| crystal | space group | case | method | remark | result | experiment |
|---|---|---|---|---|---|---|
| AgAl3 | P4/mmm | - | r²SCAN | without LO-TO splitting | highest phonon wavenumber at q = 0 (without LO–TO splitting) 309 cm^-1 | - |
| TiMn2 Laves phase | - | (0001) in-plane biaxial strain of +1% | PBE | - | electronic density of states near the Fermi level (within about 0.4 eV) 1.360 states/eV per atom; E_strain 2.657 meV per atom; average in-plane stress (tensile positive) 3.365 GPa | - |
| cubic BaSnO3 | - | - | r²SCAN | - | Hill-averaged shear modulus G_H 102.6 GPa; VRH-averaged elastic modulus E 251.9 GPa; single-crystal elastic constant C11 289.4 GPa; single-crystal elastic constant C12 86.81 GPa; single-crystal elastic constant C44 103.4 GPa | shear modulus = 99.9 GPa (polycrystal, 95% dense, ultrasonic pulse-echo), Young's modulus = 244 GPa (powder, ultrasonic pulse-echo) |
| AgAl | P-6m2 | (0001) in-plane biaxial strain of +0.8% | EAM (force field) | doubtful: it relaxed to a cell whose proportions differ from the given one's by over 8%; without LO-TO splitting | highest phonon wavenumber at q = 0 (without LO–TO splitting) 245 cm^-1 | - |